Calculated properties

PET-MAD-S 1.6 (machine-learned potential) predicts that YSc2In2N5 (Imm2) has a polycrystalline shear modulus in the Voigt-Reuss-Hill approximation of 114.8 GPa, an isotropic Young's modulus in the Voigt–Reuss–Hill (VRH) scheme of 285.3 GPa, a Poisson's ratio ν_H in the Hill approximation of 0.242, a speed of sound (longitudinal, polycrystalline) of 7.280 km/s, a transverse acoustic velocity v_T in polycrystalline form of 4.245 km/s and a Θ_D (elastic) of 604.5 K.
SevenNet-l3i5 (machine-learned potential) predicts that FeCoPd₂B₄ (Pm) (remark: doubtful: it relaxed to a cell whose proportions differ from the given one's by over 8%) has a polycrystalline shear modulus in the Voigt-Reuss-Hill approximation of 57.99 GPa and an isotropic Young's modulus in the Voigt–Reuss–Hill (VRH) scheme of 161.3 GPa.
MACE-MPA-0 (machine-learned potential) predicts that Ta2Nb3C5 (C2/m) has a polycrystalline shear modulus in the Voigt-Reuss-Hill approximation of 195.1 GPa, an isotropic Young's modulus in the Voigt–Reuss–Hill (VRH) scheme of 494.5 GPa, a Poisson's ratio ν_H in the Hill approximation of 0.267, a speed of sound (longitudinal, polycrystalline) of 7.737 km/s, a transverse acoustic velocity v_T in polycrystalline form of 4.361 km/s and a Θ_D (elastic) of 642.9 K.
GFN1-xTB (tight binding) gives BP (P-6m2) a polycrystalline shear modulus in the Voigt-Reuss-Hill approximation of 37.40 GPa, an isotropic Young's modulus in the Voigt–Reuss–Hill (VRH) scheme of 96.37 GPa, an energy relative to the P63/mmc phase of 1.48 meV/atom and a Poisson's ratio ν_H in the Hill approximation of 0.288. Experiment gives BP (F-43m) a shear modulus of 136 GPa, a Young's modulus of 362 GPa (polycrystal, nanoindentation) and a Poisson's ratio of 0.19.
SevenNet-l3i5 (machine-learned potential) predicts that Sr₃AlNbO₇ (I4mm) has a polycrystalline shear modulus in the Voigt-Reuss-Hill approximation of 57.74 GPa, an isotropic Young's modulus in the Voigt–Reuss–Hill (VRH) scheme of 147.1 GPa, a stiffness matrix element C11 of 252.0 GPa, a stiffness matrix element C12 of 76.56 GPa, a stiffness matrix element C13 of 87.18 GPa and a stiffness matrix element C33 of 95.14 GPa.
SevenNet-l3i5 (machine-learned potential) predicts that La₂TiFeO₆ (P4/mmm) has a polycrystalline shear modulus in the Voigt-Reuss-Hill approximation of 56.32 GPa, an isotropic Young's modulus in the Voigt–Reuss–Hill (VRH) scheme of 149.3 GPa, a stiffness matrix element C11 of 206.0 GPa, a stiffness matrix element C12 of 108.6 GPa, a stiffness matrix element C13 of 98.04 GPa and a stiffness matrix element C33 of 262.9 GPa.
GFN1-xTB (tight binding) predicts that Ge₃C (P-4m2) has a polycrystalline shear modulus in the Voigt-Reuss-Hill approximation of 46.58 GPa, an isotropic Young's modulus in the Voigt–Reuss–Hill (VRH) scheme of 120.2 GPa, a stiffness matrix element C11 of 163.5 GPa, a stiffness matrix element C12 of 57.05 GPa, a stiffness matrix element C13 of 66.83 GPa and a stiffness matrix element C33 of 152.1 GPa.
PET-MAD-S 1.6 (machine-learned potential) predicts that ScTaInC (P3m1) (P3m1 order with 17% unlike pairs) has a polycrystalline shear modulus in the Voigt-Reuss-Hill approximation of 65.97 GPa, an isotropic Young's modulus in the Voigt–Reuss–Hill (VRH) scheme of 164.5 GPa, a highest Gamma-point phonon wavenumber of the calculated cell of 602.4 cm⁻¹, a relative energy taking the P-6m2 atomic ordering with 33% unlike-species pairs as zero of 12.48 meV/atom, a Poisson's ratio ν_H in the Hill approximation of 0.247 and a speed of sound (longitudinal, polycrystalline) of 4.731 km/s.
PET-MAD-S 1.6 (machine-learned potential) predicts that Ra2SrP2O8 (R-3m) has a polycrystalline shear modulus in the Voigt-Reuss-Hill approximation of 22.87 GPa, an isotropic Young's modulus in the Voigt–Reuss–Hill (VRH) scheme of 61.86 GPa, a stiffness matrix element C11 of 99.85 GPa, a stiffness matrix element C12 of 70.57 GPa, a stiffness matrix element C13 of 41.20 GPa and a stiffness matrix element C33 of 124.2 GPa.
GGA-PBE predicts that ordered Sc₀.₇₅Al₀.₂₅N (P-6m2) has a polycrystalline shear modulus in the Voigt-Reuss-Hill approximation of 73.98 GPa, an isotropic Young's modulus in the Voigt–Reuss–Hill (VRH) scheme of 193.2 GPa, a Poisson's ratio ν_H in the Hill approximation of 0.305, a speed of sound (longitudinal, polycrystalline) of 8.638 km/s and a transverse acoustic velocity v_T in polycrystalline form of 4.571 km/s.
PET-OMat-S (machine-learned potential) gives NaLaAg₁₀ (P6/mmm) a polycrystalline shear modulus in the Voigt-Reuss-Hill approximation of 22.66 GPa, an isotropic Young's modulus in the Voigt–Reuss–Hill (VRH) scheme of 60.79 GPa, a stiffness matrix element C11 of 91.48 GPa, a stiffness matrix element C12 of 46.05 GPa, a stiffness matrix element C13 of 47.40 GPa and a stiffness matrix element C33 of 113.6 GPa.
SevenNet-l3i5 (machine-learned potential) gives TiIrCo₂Si₄ (Pm) a polycrystalline shear modulus in the Voigt-Reuss-Hill approximation of 47.18 GPa, an isotropic Young's modulus in the Voigt–Reuss–Hill (VRH) scheme of 125.7 GPa, a Poisson's ratio ν_H in the Hill approximation of 0.332, a speed of sound (longitudinal, polycrystalline) of 4.952 km/s, a transverse acoustic velocity v_T in polycrystalline form of 2.484 km/s and a Θ_D (elastic) of 354.9 K.
SevenNet-l3i5 (machine-learned potential) predicts that BiSbTe₃ (Immm) has a polycrystalline shear modulus in the Voigt-Reuss-Hill approximation of 8.70 GPa and an isotropic Young's modulus in the Voigt–Reuss–Hill (VRH) scheme of 24.33 GPa.
PET-MAD-S 1.6 (machine-learned potential) gives Cd3AsBi (Cmme) a polycrystalline shear modulus in the Voigt-Reuss-Hill approximation of 9.84 GPa and an isotropic Young's modulus in the Voigt–Reuss–Hill (VRH) scheme of 27.13 GPa.
GGA-PBEsol gives Pt₃S₄ (Fd-3m) a polycrystalline shear modulus in the Voigt-Reuss-Hill approximation of 49.28 GPa, an isotropic Young's modulus in the Voigt–Reuss–Hill (VRH) scheme of 133.0 GPa, a stiffness matrix element C11 of 221.2 GPa, a stiffness matrix element C12 of 110.5 GPa and a stiffness matrix element C44 of 45.61 GPa.
PET-MAD-S 1.6 (machine-learned potential) gives RbLaAl₂Ge₂ (Pmm2) a polycrystalline shear modulus in the Voigt-Reuss-Hill approximation of 35.70 GPa and an isotropic Young's modulus in the Voigt–Reuss–Hill (VRH) scheme of 87.41 GPa.
PET-OMat-S (machine-learned potential) gives ScNbFe₄ (P-6m2) a polycrystalline shear modulus in the Voigt-Reuss-Hill approximation of 61.78 GPa, an isotropic Young's modulus in the Voigt–Reuss–Hill (VRH) scheme of 157.7 GPa, a stiffness matrix element C11 of 201.7 GPa, a stiffness matrix element C12 of 67.74 GPa, a stiffness matrix element C13 of 72.77 GPa and a stiffness matrix element C33 of 229.5 GPa.
SevenNet-0 (machine-learned potential) predicts that Cs2LiAsBr6 (P4/mmm) has a polycrystalline shear modulus in the Voigt-Reuss-Hill approximation of 7.43 GPa, an isotropic Young's modulus in the Voigt–Reuss–Hill (VRH) scheme of 19.40 GPa, a stiffness matrix element C11 of 37.80 GPa, a stiffness matrix element C12 of 17.43 GPa, a stiffness matrix element C13 of 9.68 GPa and a stiffness matrix element C33 of 16.80 GPa.
PET-OMat-S (machine-learned potential) predicts that MnSe (P6₃mc) (remark: not the ground state) has a polycrystalline shear modulus in the Voigt-Reuss-Hill approximation of 16.64 GPa, an isotropic Young's modulus in the Voigt–Reuss–Hill (VRH) scheme of 44.65 GPa, a stiffness matrix element C11 of 67.36 GPa, a stiffness matrix element C12 of 31.73 GPa, a stiffness matrix element C13 of 37.43 GPa and a stiffness matrix element C33 of 76.60 GPa.
EAM (force field) gives MoNi₂Al (Fm-3m) a polycrystalline shear modulus in the Voigt-Reuss-Hill approximation of 41.47 GPa, an isotropic Young's modulus in the Voigt–Reuss–Hill (VRH) scheme of 112.1 GPa, a stiffness matrix element C11 of 151.8 GPa, a stiffness matrix element C12 of 113.8 GPa, a stiffness matrix element C44 of 69.32 GPa and a Poisson's ratio ν_H in the Hill approximation of 0.352.
PET-OMat-S (machine-learned potential) predicts that RhNiCuAl₃ (Amm2) has a polycrystalline shear modulus in the Voigt-Reuss-Hill approximation of 63.45 GPa, an isotropic Young's modulus in the Voigt–Reuss–Hill (VRH) scheme of 167.1 GPa, a Poisson's ratio ν_H in the Hill approximation of 0.317, a speed of sound (longitudinal, polycrystalline) of 6.019 km/s, a transverse acoustic velocity v_T in polycrystalline form of 3.117 km/s and a Θ_D (elastic) of 442.1 K.
PET-OMat-S+D3(BJ) (machine-learned potential) predicts that beta-Sn₃N₄ has a polycrystalline shear modulus in the Voigt-Reuss-Hill approximation of 21.37 GPa, an isotropic Young's modulus in the Voigt–Reuss–Hill (VRH) scheme of 60.30 GPa, a stiffness matrix element C11 of 147.0 GPa, a stiffness matrix element C12 of 104.0 GPa, a stiffness matrix element C13 of 68.45 GPa and a stiffness matrix element C33 of 244.2 GPa. Experiment gives Sn3N4 (γ, spinel, Fd-3m) a shear modulus of 64 GPa (nanoindentation).
PET-OMat-S (machine-learned potential) gives VOTe (Pmn2₁) (remark: doubtful: it relaxed to a cell whose proportions differ from the given one's by over 8%) a polycrystalline shear modulus in the Voigt-Reuss-Hill approximation of 18.29 GPa and an isotropic Young's modulus in the Voigt–Reuss–Hill (VRH) scheme of 45.07 GPa.
MACE-MPA-0+D3(BJ) (machine-learned potential) gives cubic RbPbI3 (Pm-3m) a polycrystalline shear modulus in the Voigt-Reuss-Hill approximation of 6.41 GPa, an isotropic Young's modulus in the Voigt–Reuss–Hill (VRH) scheme of 17.16 GPa, a stiffness matrix element C11 of 40.79 GPa, a stiffness matrix element C12 of 6.19 GPa, a stiffness matrix element C44 of 2.80 GPa and a Poisson's ratio ν_H in the Hill approximation of 0.339.
GGA-PBE gives BaScGeH (P-6m2) a polycrystalline shear modulus in the Voigt-Reuss-Hill approximation of 26.59 GPa, an isotropic Young's modulus in the Voigt–Reuss–Hill (VRH) scheme of 66.75 GPa, a Poisson's ratio ν_H in the Hill approximation of 0.255, a speed of sound (longitudinal, polycrystalline) of 4.191 km/s, a transverse acoustic velocity v_T in polycrystalline form of 2.403 km/s and a Θ_D (elastic) of 279.1 K.
PET-OMat-S+D3(BJ) (machine-learned potential) gives AlSb a polycrystalline shear modulus in the Voigt-Reuss-Hill approximation of 28.20 GPa, an isotropic Young's modulus in the Voigt–Reuss–Hill (VRH) scheme of 72.02 GPa, a stiffness matrix element C11 of 78.56 GPa, a stiffness matrix element C12 of 41.36 GPa, a stiffness matrix element C44 of 37.28 GPa and a Poisson's ratio ν_H in the Hill approximation of 0.277. Experimentally, it has a shear modulus of 32.5 GPa (isotropic average), a Young's modulus of 79.4 GPa (zincblende, isotropic polycrystal average), a C11 of 89.4 GPa (300 K), a C12 of 44.3 GPa (300 K), a C44 of 41.6 GPa (300 K) and a Poisson's ratio of 0.33 (zincblende).
PET-OMat-S (machine-learned potential) gives alpha-Ca a polycrystalline shear modulus in the Voigt-Reuss-Hill approximation of 8.40 GPa, an isotropic Young's modulus in the Voigt–Reuss–Hill (VRH) scheme of 21.62 GPa, a stiffness matrix element C11 of 22.22 GPa, a stiffness matrix element C12 of 14.31 GPa, a stiffness matrix element C44 of 13.81 GPa and a Poisson's ratio ν_H in the Hill approximation of 0.287. In the lab, it shows a shear modulus of 7.9 GPa (α (A1), 298 K), a Young's modulus of 19.6 GPa (α (Cu type, fcc), 348 K), a C11 of 22.8 GPa (single crystal), a C12 of 16 GPa (single crystal), a C44 of 16 GPa and a Poisson's ratio of 0.31 (348 K).
Stillinger-Weber (force field) predicts that ordered Cd₀.₁₂₅Hg₀.₂₅Zn₀.₆₂₅Se (Pm) has a polycrystalline shear modulus in the Voigt-Reuss-Hill approximation of 26.63 GPa, an isotropic Young's modulus in the Voigt–Reuss–Hill (VRH) scheme of 70.03 GPa, a Poisson's ratio ν_H in the Hill approximation of 0.315, a speed of sound (longitudinal, polycrystalline) of 3.980 km/s, a transverse acoustic velocity v_T in polycrystalline form of 2.069 km/s and a Θ_D (elastic) of 237.2 K.
PET-OMAD-S (machine-learned potential) predicts that KCdCl₃ (Pm-3m) has a polycrystalline shear modulus in the Voigt-Reuss-Hill approximation of 13.58 GPa, an isotropic Young's modulus in the Voigt–Reuss–Hill (VRH) scheme of 35.97 GPa, a stiffness matrix element C11 of 63.91 GPa, a stiffness matrix element C12 of 19.17 GPa, a stiffness matrix element C44 of 9.61 GPa and a Poisson's ratio ν_H in the Hill approximation of 0.324.
MACE-MPA-0 (machine-learned potential) gives La₂Ru₃Fe₃Si₄ (P2/m) a polycrystalline shear modulus in the Voigt-Reuss-Hill approximation of 57.90 GPa and an isotropic Young's modulus in the Voigt–Reuss–Hill (VRH) scheme of 151.4 GPa.
PET-OMat-S (machine-learned potential) gives CrIn₂TiO₆ (P-6m2) a polycrystalline shear modulus in the Voigt-Reuss-Hill approximation of 55.42 GPa, an isotropic Young's modulus in the Voigt–Reuss–Hill (VRH) scheme of 149.0 GPa, a stiffness matrix element C11 of 228.4 GPa, a stiffness matrix element C12 of 160.6 GPa, a stiffness matrix element C13 of 101.6 GPa and a stiffness matrix element C33 of 253.5 GPa.
MEAM (force field) gives Ni a polycrystalline shear modulus in the Voigt-Reuss-Hill approximation of 93.11 GPa, an isotropic Young's modulus in the Voigt–Reuss–Hill (VRH) scheme of 239.7 GPa, a stiffness matrix element C11 of 261.7 GPa, a stiffness matrix element C12 of 151.1 GPa and a stiffness matrix element C44 of 132.0 GPa. As measured, Ni (Fm-3m) has a shear modulus of 77 GPa (approximate), a Young's modulus of 205 GPa (fcc, 288 K), a C11 of 250 GPa (single crystal, 298 K, demagnetised), a C12 of 147.3 GPa (cubic, single crystal, 298 K) and a C44 of 122 GPa (single crystal, 298 K, zero magnetic field).